K2PrZr(PO4)3 (P213): theory against experiment

Volume
- calculated, r2SCAN: 15.34 Å³/atom
- expt.: 14.60 Å³/atom (diffraction)